In₂AlNAs₂ (space group P3m1, #156) | rSCAN | volume: 22 Å³/atom
TiMo₂GaC₂ (space group P6₃/mmc, #194) | r2SCAN+SOC | volume: 12 Å³/atom
Ba2Lu2O5 (space group P4/mmm), at 8 GPa | r2SCAN-L | volume: 16 Å³/atom
NaLiNi₂O₄ (space group P1̄, #2) | PET-OMat-S (machine-learned potential) | volume: 10 Å³/atom
AgIn2NiSb2 (space group F222) | DFT (r2SCAN) | volume: 21 Å³/atom
Sr₂Au (space group Pnnm, #58), +2.4% (010) biaxial strain | DFT (LDA) | volume: 39 Å³/atom
InGa₃AsSb₃ (space group Cm, #8), pressure: 1.5 GPa | hybrid DFT (HSE06) | volume: 23 Å³/atom
YZrTaO₆ (space group P4₂nm, #102) | DFT (r2SCAN) | volume: 13 Å³/atom
CdHg₄Zn₃S₈ (space group R3m, #160) | DFT-PBEsol | volume: 23 Å³/atom
LaAg₂InO₄ (space group P3̄m1, #164) | rMS-RPBEl | volume: 18 Å³/atom
CdHg₄Se₃Te₂ (space group Imm2, #44), +1.6% (001) biaxial strain | Stillinger-Weber (force field) | volume: 31 Å³/atom
LaInTe₂ (space group R3m, #160), +2% strain applied along the [112̄0] axis | DFT (r2SCAN) | volume: 38 Å³/atom
RbCdYBr6 (space group P312) | optB88-vdW (remark: doubtful: it relaxed to a cell whose proportions differ from the given one's by over 8%) | volume: 37 Å³/atom
Ge2AlGa3O8 (space group P1) | DFT-PBEsol | volume: 14 Å³/atom
Cu4Mg2SiGeS8 (space group Pm) | r2SCAN+rVV10 | volume: 19 Å³/atom
K₂Li₂ThO₄ (space group C2/m, #12), -0.75% (001) biaxial strain | PET-MAD-S 1.6 (machine-learned potential) | volume: 16 Å³/atom
Ba₃Ta₂O₈ (space group R3̄m, #166) | DFT (r2SCAN) | volume: 17 Å³/atom
K₂NaLiSSe (space group Pmm2, #25) | vdW-DF-C09 | volume: 25 Å³/atom
HfTi₃O₈ (space group C222, #21) | PET-MAD-S 1.6 (machine-learned potential) | volume: 12 Å³/atom
BaAgBi (space group P6₃/mmc, #194) | DFT (LDA) | volume: 31 Å³/atom; vs observed: volume 32.39 Å³/atom (diffraction)
Ca₆MgCd₃InGa (space group I4mm, #107) | r2SCAN+D3(BJ) | volume: 27 Å³/atom
lead diselenide (space group Pa3̄, #205), -1.2% (111) biaxial strain | DFT (LDA) | volume: 29 Å³/atom
Ti₄Zn (space group I4/mmm, #139), -2.4% (100) biaxial strain | MACE-MPA-0 (machine-learned potential) | volume: 16 Å³/atom
dicobalt silicide (space group Fm3̄m, #225), +2% (001) biaxial strain | OFR2 | volume: 12 Å³/atom; vs observed: unstrained Co2Si (Pnma): volume 10.89 Å³/atom (diffraction)